First-principles data

| compound | space group | case | theory | remark | result | observed |
|---|---|---|---|---|---|---|
| HfTi₄Cr₂N₇ | No. 160 | - | DFT (PBEsol) | doubtful: it includes the strain energy of another functional's geometry | ΔE_f -1.51 eV/atom | - |
| α-SnS | No. 62 | +3% biaxial strain in the (100) plane | GW (G0W0@PBE) | doubtful | calculated direct gap E_g,dir 1.423 eV | unstrained SnS (alpha-SnS, orthorhombic Pnma): smallest direct gap = 1.3 eV (single crystal, 300 K, spectroscopic ellipsometry) |
| Fe₂PtNi | No. 47 | +1.5% biaxial strain in the (010) plane | DFT-LDA | - | near-Fermi-level density of states (DOS, window half-width ≈ 0.2 eV) 0.685 states/eV per atom; mean carrier speed at the Fermi energy 3.775 10⁵ m/s; spin polarization near E_F -47.26 %; largest atomic spin magnetic moment 2.646 Bohr magnetons | - |
| Pb2HfSnO6 | P4/mmm | - | r2SCAN meta-GGA | - | ΔE_f -2.14 eV/atom | - |
| La2LuAlO6 | C2/m | - | r2SCAN meta-GGA | - | cell volume per atom 12.8 Å³ per atom | - |
| SnSiO₄ | No. 5 | at 3 GPa | PET-MAD-S 1.6 (machine-learned potential) | - | cell volume per atom 15.8 Å³ per atom | - |
| NbTa₃Si₄ | No. 47 | at 10 GPa | DFT-LDA | - | near-Fermi-level density of states (DOS, window half-width ≈ 0.2 eV) 0.403 states/eV per atom | - |
| Fe3ZnC | Pm-3m | +1.6% biaxial strain in the (001) plane, other dimensions held | DFT (PBEsol) | - | total magnetic moment per atom 0.82 Bohr magnetons per atom | - |
| PbGeSiN₄ | No. 6 | - | DFT (PBE) | - | m_e* 0.22 m_e | - |
| CaCu5-type LaNi₅ | No. 191 | -1.6% biaxial strain in the (0001) plane | DFT (PBEsol) | - | out-of-plane strain ε_⊥ for the (0001) orientation 1.160 % | - |
| CaCuOTe | No. 47 | - | DFT (PBE) | - | ΔE_f -0.70 eV/atom | - |
| Ca₃Zr₃Sn₂C₂ | No. 115 | +1% biaxial strain in the (100) plane | DFT (PBE) | - | cell volume per atom 21.8 Å³ per atom | - |